{"compound": "rock-salt CaS", "space_group": "Fm-3m, cubic", "system": "biaxially strained by +2.4% in the (111) plane", "method": "DFT-PBE", "volume [Å³/atom]": 24, "experiment": "unstrained CaS (Fm-3m): volume 23.03 Å³/atom (diffraction)"}
{"compound": "trigonal Ga2AlP3", "space_group": "P3m1, trigonal", "system": "P3m1 ordered phase, 17% dissimilar pairs", "method": "DFT-PBEsol", "density [g/cm³]": 3.552, "mean distance to the nearest neighbour [Å]": 2.356, "lattice constant a [Å]": 3.840, "lattice constant c [Å]": 18.99}
{"compound": "monoclinic TiSi2O6", "space_group": "C2, monoclinic", "system": "biaxially strained by -3% in the (001) plane", "method": "DFT-PBE", "hole mass (harmonic mean over directions) [m_e]": 2.699, "energy relative to the unstrained cell [meV/atom]": 6.074, "mean in-plane stress, positive in tension [GPa]": -1.973}
{"compound": "MgZn3S4", "space_group": "Pm", "system": "Pm order with 33% unlike pairs", "method": "PBE+D4", "calculated band gap [eV]": 2.4, "experiment": "Zn0.75Mg0.25S (alloy, P63mc): band gap 3.95 eV (film, 300 K, optical transmission)"}
{"compound": "monoclinic PbGeSi2O8", "space_group": "Pm, monoclinic", "method": "PET-OMAD-S+D3(BJ) (machine-learned potential)", "bulk modulus [GPa]": 220}
{"compound": "orthorhombic Pb2Zr2N3F3", "space_group": "Pmmm, orthorhombic", "method": "DFT-r2SCAN", "volume [Å³/atom]": 15}
{"compound": "trigonal ordered Mo0.5W0.5Se2", "space_group": "P-3m1, trigonal", "method": "PBE+D3(BJ)", "energy of formation [eV/atom]": -0.6}
{"compound": "rhombohedral Ba2LaSbO6", "space_group": "R-3, rhombohedral", "system": "biaxially strained by +1% in the (0001) plane", "method": "PET-OMat-S (machine-learned potential)", "volume [Å³/atom]": 17}
{"compound": "cubic Sr2InVO6", "space_group": "Fm-3m, cubic", "method": "GLLB-SC", "mean electron mass [m_e]": 3.32}
{"compound": "monoclinic AgCu4As3S4", "space_group": "Pm, monoclinic", "method": "DFT-r2SCAN", "density of states within about 0.4 eV of the Fermi level [states/eV per atom]": 0.314}
{"compound": "rock-salt LiCl", "space_group": "Fm-3m, cubic", "system": "biaxially strained by +2% in the (001) plane", "method": "DFT-PBEsol", "static permittivity": 14, "experiment": "unstrained LiCl (Fm-3m): static permittivity 11.05 (static)"}
{"compound": "PtNi7Ge7Si", "space_group": "Cm", "method": "SevenNet-0 (machine-learned potential)", "shear modulus (Hill average) [GPa]": 29.03, "Young's modulus (Hill average) [GPa]": 81.38, "Poisson's ratio (Hill average)": 0.402, "longitudinal speed of sound in a polycrystal [km/s]": 4.545, "transverse speed of sound in a polycrystal [km/s]": 1.841, "elastic Debye temperature [K]": 258.5}
{"compound": "hexagonal CaHfAu10", "space_group": "P6/mmm, hexagonal", "method": "DFT (LDA)", "density of states within about 0.4 eV of the Fermi level [states/eV per atom]": 0.473}
{"compound": "hexagonal TiSiC2", "space_group": "P6_3mc, hexagonal", "system": "with the lattice vectors of TaSiC2", "method": "DFT-r2SCAN", "calculated band gap [eV]": 1.2}
{"compound": "hexagonal Cs2Se", "space_group": "P6_3/mmc, hexagonal", "system": "under 0.5 GPa pressure", "method": "DFT-PBEsol", "calculated band gap [eV]": 1.8}
{"compound": "trigonal ordered SnSe1.25S0.75", "space_group": "P3m1, trigonal", "method": "PET-MAD-S 1.6+D3(BJ) (machine-learned potential)", "volume [Å³/atom]": 25}
{"compound": "fcc Hf", "method": "PET-OMat-S (machine-learned potential)", "bulk modulus [GPa]": 89, "experiment": "Hf (P63/mmc): bulk modulus 109 GPa"}
{"compound": "Na3AuI4", "space_group": "R-3m", "method": "DFT (LDA)", "calculated band gap [eV]": 1.2}
{"compound": "Si", "space_group": "C2/m", "system": "+1.6% biaxial strain in the (001) plane", "method": "DFT-PBE", "volume [Å³/atom]": 22, "experiment": "unstrained Si (Fd-3m): volume 20.02 Å³/atom (diffraction)"}
{"compound": "orthorhombic SnZnHgTe3", "space_group": "Imm2, orthorhombic", "method": "PET-OMat-S (machine-learned potential)", "energy of formation [eV/atom]": -0.2}
{"compound": "tetragonal CuGeO2", "space_group": "P4/nmm, tetragonal", "system": "under 5 GPa pressure", "method": "DFT-r2SCAN", "volume [Å³/atom]": 13}
{"compound": "monoclinic FeOCl", "space_group": "P2/c, monoclinic", "method": "rVV10", "largest spin moment on one atom [μB]": 3.323}
{"compound": "tetragonal Sr2HfTiO6", "space_group": "P4/mcc, tetragonal", "method": "DFT-PBE", "density [g/cm³]": 6.314, "mean distance to the nearest neighbour [Å]": 2.129, "lattice constant a [Å]": 5.659, "lattice constant c [Å]": 8.171, "mean distance from the Ti site to its 6 nearest neighbours [Å]": 1.998}
{"compound": "monoclinic Pt3PdGeSi3", "space_group": "Pm, monoclinic", "system": "biaxially strained by +1.5% in the (100) plane", "method": "DFT-r2SCAN", "longest distance from Si to its first shell of neighbours [Å]": 2.929, "strain normal to the (100) plane [%]": -1.396}